DFT results

We ran PET-OMat-S (machine-learned potential) on InGa3N2As2 (Pm) and found that its ΔE_f is -0.11 eV per atom. When B20 CoGe (P213) is calculated with AM05 (remark: doubtful: it includes the strain energy of another functional's geometry), the ΔE_f is -0.33 eV per atom. We ran PET-MAD-S 1.6 (machine-learned potential) on dicopper tin trisulfide (Cu2SnS3) (Cc) and found that its ΔE_f is -0.45 eV per atom. As measured, it has a formation enthalpy of -264 kJ/mol (from its formation enthalpy from sulphides). When Ge2SiN4 (R3m) is calculated with DFT-PBE (remark: doubtful: it includes the strain energy of another functional's geometry), the ΔE_f is -0.20 eV per atom. We ran revTPSS on Zn2SnGeS6 (R3) (remark: doubtful: it includes the strain energy of another functional's geometry) and found that its ΔE_f is -0.36 eV per atom. We ran DFT (LDA) on magnesium metagermanate (MgGeO3) (C2/m) and found that its ΔE_f is -2.46 eV per atom. When MgGeO3 (phase not stated) is measured, the formation enthalpy is -1208.3 kJ/mol, or -2.5046 eV/atom (298 K). We ran PET-OMAD-S (machine-learned potential) on SnGeSi8 (P1) and found that its ΔE_f is 0.04 eV per atom. When SrMgAlTaO6 (F-43m) is calculated with DFT-r2SCAN (remark: doubtful: it includes the strain energy of another functional's geometry), the ΔE_f is -3.01 eV per atom. We ran DFT-PBEsol on In3Ga3AsP5 (Cm) and found that its ΔE_f is -0.25 eV per atom. We ran MACE-MPA-0 (machine-learned potential) on Ag2PdO2 (Immm) (remark: doubtful: it relaxed to a cell whose proportions differ from the given one's by over 8%) and found that its ΔE_f is -0.31 eV per atom. When ScSi2NbO8 (I-4m2) is calculated with DFT (LDA), the ΔE_f is -3.33 eV per atom. When ordered Zr0.25Ti0.75N (C2/m) is calculated with DFT-r2SCAN (remark: doubtful: it includes the strain energy of another functional's geometry), the ΔE_f is -1.92 eV per atom. When SnPbSeTe (I-4m2) is calculated with vdW-DF2 (remark: doubtful: it includes the strain energy of another functional's geometry), the ΔE_f is -0.27 eV per atom. We ran DFT-PBE on SrCaIr2O6 (Amm2) and found that its ΔE_f is -1.65 eV per atom. We ran PBEsol+D3(BJ) on Rb2KAsCl6 (Fm-3m) (remark: doubtful: it includes the strain energy of another functional's geometry) and found that its ΔE_f is -1.58 eV per atom. We ran DFT-r2SCAN on InGa4P2Sb3 (Imm2) and found that its ΔE_f is -0.27 eV per atom.